Computed values

We ran optPBE-vdW on SiSbTe3 in R-3 and found that its bulk modulus is 20 GPa. We ran PET-OMat-S+D3(BJ) (machine-learned potential) on La substituting for Ba in K2BaBiH in P2/m (1 in 6) and found that its substitution energy E_sub is 0.76 eV. When Zr3TaSe8 in C2/m is calculated with rVV10, the mean atomic volume is 25.1 Å³ per atom. When a (010)-oriented surface of TiCu2 in Cmcm (9.0 Å film) is calculated with r²SCAN, the calculated bandgap energy is 0.00 eV. When the (101) surface of TaNb9 in P4/mmm (12.8 Å film) is calculated with HSE, the near-Fermi-level density of states (DOS, window half-width ≈ 0.2 eV) is 0.862 states/eV per atom. When a neutral missing oxygen atom (v_O) (site 7 of 7) in ThTa2O7 in P-1 (40-atom cell) is calculated with HSE, the calculated largest spacing between adjacent energy levels near the Fermi level is 2.518 eV and the calculated occupied-unoccupied gap is 2.026 eV. When CuWO4 in P21/c is calculated with HSE (remark: not the ground state), the mean atomic volume is 11.0 Å³ per atom. Experiment gives CuWO4 (P-1) a volume of 11.10 Å³/atom (diffraction). When a (110)-oriented surface of MnP-type PtGe in Pnma (6.2 Å film) is calculated with r²SCAN, the mean nearest-neighbour distance is 2.433 Å, the film thickness (nucleus to nucleus) is 5.766 Å and the shortest interatomic distance is 2.403 Å.